DFT results

At the rigid-ion Morse (force field) level, TiO2(B) (remark: doubtful: it relaxed to a cell whose proportions differ from the given one's by over 8%) shows an average volume per atom of 12.2 Å^3/atom. Experimentally, TiO2 (P42/mnm) has a volume of 10.38 Å³/atom (diffraction). At the GGA-PBEsol level, Hg4SSe3 [P3m1] (-2.4% biaxial strain in the (0001) plane) shows an average volume per atom of 27.4 Å^3/atom. According to r²SCAN, TiTaCo3Al3 [Pmm2] has an average volume per atom of 13.4 Å^3/atom. According to GGA-PBE, Y3Si6N11 [P4bm] (at 1.5 GPa) has an average volume per atom of 12.0 Å^3/atom. At the GGA-PBEsol level, Ti3VO8 [Cmmm] (+2.4% biaxial strain in the (001) plane) shows an average volume per atom of 10.5 Å^3/atom. According to r²SCAN, Rb3TaO8 [I-42m] (-1.2% uniaxial strain along [100]) has an average volume per atom of 16.7 Å^3/atom. Experiment gives unstrained Rb3TaO8 (I-42m) a volume of 16.76 Å³/atom (diffraction). According to GGA-PBE, In2NAs [R3m] (-1% biaxial strain in the (0001) plane) has an average volume per atom of 22.0 Å^3/atom. According to GGA-PBEsol, SrCo2P2 [I4/mmm] (+0.8% uniaxial strain along [001]) has an average volume per atom of 15.9 Å^3/atom. When unstrained SrCo2P2 (I4/mmm) is measured, the volume is 16.71 Å³/atom (diffraction). At the EAM (force field) level, Ti2MoFe [P2/m] (-2% uniaxial strain along [001]) (remark: doubtful: it relaxed to a cell whose proportions differ from the given one's by over 8%) shows an average volume per atom of 15.3 Å^3/atom. According to GGA-PBEsol, Cu2ZnSnSTe3 [P1] (-2.4% uniaxial strain along [001]) has an average volume per atom of 25.4 Å^3/atom. At the CHGNet 0.3.0 (machine-learned potential) level, β-Cu2P2O7 [C2/m] (-0.5% biaxial strain in the (100) plane) (remark: not the ground state) shows an average volume per atom of 11.4 Å^3/atom. As measured, unstrained Cu2P2O7 (C2/m) has a volume of 10.91 Å³/atom (diffraction). At the LAK level, L12 Ni3Fe [Pm-3m] (+3% biaxial strain in the (001) plane) shows an average volume per atom of 11.8 Å^3/atom. In experiments on unstrained Ni3Fe (Pm-3m), the volume is 11.14 Å³/atom (diffraction). At the GGA-PBE level, hcp Hf (+0.75% biaxial strain in the (10-10) plane) shows an average volume per atom of 22.8 Å^3/atom. In experiments on unstrained Hf (P63/mmc), the volume is 22.38 Å³/atom (diffraction). According to r²SCAN, La2YAl3O9 [P-3m1] (+1.6% uniaxial strain along [11-20]) has an average volume per atom of 10.7 Å^3/atom. According to LDA, PtNi2 [P21/m] (no spin) has an average volume per atom of 11.7 Å^3/atom. At the SevenNet-l3i5 (machine-learned potential) level, MgZnO2 [Pmn2_1] shows an average volume per atom of 12.9 Å^3/atom. According to rev-vdW-DF2, PbTe3S [Cm] has an average volume per atom of 31.7 Å^3/atom. At the PET-OMat-S+D3(BJ) (machine-learned potential) level, AlBNP [P-6m2] shows an average volume per atom of 14.3 Å^3/atom. According to PET-OMAD-S (machine-learned potential), Y3Ag2HgMg3 [Amm2] has an average volume per atom of 22.8 Å^3/atom. At the GGA-PBEsol level, GeTeO4 [Cmmm] (at 20 GPa) shows an average volume per atom of 10.9 Å^3/atom. At the PET-MAD-S 1.6+D3(BJ) (machine-learned potential) level, W2SSe3 [P3m1] (+1.5% uniaxial strain along [1-100]) shows an average volume per atom of 20.2 Å^3/atom. At the MACE-MPA-0 (machine-learned potential) level, Ga3N2P [P63mc] shows an average volume per atom of 14.4 Å^3/atom. At the GGA-PBE level, Co3S4 [Fd-3m] (+0.5% biaxial strain in the (001) plane) shows an average volume per atom of 14.5 Å^3/atom. In experiments on unstrained Co3S4 (Fd-3m), the volume is 14.84 Å³/atom (diffraction). According to r²SCAN, ZrTi3N4 [Cmmm] (-0.8% biaxial strain in the (001) plane) has an average volume per atom of 10.1 Å^3/atom. According to vdW-DF2, Ti4CrN5 [Immm] has an average volume per atom of 10.1 Å^3/atom. According to PET-OMat-S (machine-learned potential), Fe3CoMn2 [P3m1] has an average volume per atom of 10.3 Å^3/atom. At the MACE-MPA-0+D3(BJ) (machine-learned potential) level, LaScO3 [I4/mcm] shows an average volume per atom of 13.1 Å^3/atom. When LaScO3 (Pnma) is measured, the volume is 13.31 Å³/atom (diffraction). At the MS2 level, Y2ScAlO6 [P-6m2] shows an average volume per atom of 12.7 Å^3/atom. According to GGA-PBEsol, SrTl [Pm-3m] has an average volume per atom of 32.5 Å^3/atom. Experimentally, it has a volume of 32.92 Å³/atom (diffraction). At the LDA level, cubic BaZrO3 [Pm-3m] (-0.75% biaxial strain in the (001) plane) shows an average volume per atom of 14.2 Å^3/atom. Experiment gives unstrained BaZrO3 (Pm-3m) a volume of 14.73 Å³/atom (diffraction). At the PET-MAD-S 1.6 (machine-learned potential) level, NbTi3O8 [C2/m] (+1.2% biaxial strain in the (001) plane) shows an average volume per atom of 10.9 Å^3/atom. According to GGA-PBEsol, La2ScGaO6 [Fm-3m] has an average volume per atom of 12.2 Å^3/atom.